Computed values

monoclinic SrGa4Se7 in C2/c, monoclinic by vdW-DF2 => volume 31 A^3/atom
monoclinic Mo2TiSe6 in C2/m, monoclinic by rVV10 => volume 22 A^3/atom
tetragonal WCuNi2 in I-4m2, tetragonal by GGA-PBEsol => volume 12 A^3/atom
tetragonal Zr3MoCu2 in P4/mmm, tetragonal by GGA-PBEsol => volume 17 A^3/atom
orthorhombic ZrTiN2O in Fmm2, orthorhombic by GGA-PBEsol (remark: doubtful: it relaxed to a cell whose proportions differ from the given one's by over 8%) => volume 16 A^3/atom
monoclinic Na4AgF4Br in Cm, monoclinic by PET-MAD-S 1.6 (machine-learned potential) => volume 16 A^3/atom
rhombohedral ScCd3AlO6 in R3m, rhombohedral by r2SCANh => volume 13 A^3/atom
LaAuGe in P-6m2 by optB86b-vdW+U => volume 24 A^3/atom [experiment: LaAuGe (P63mc): volume 23.45 Å³/atom (diffraction)]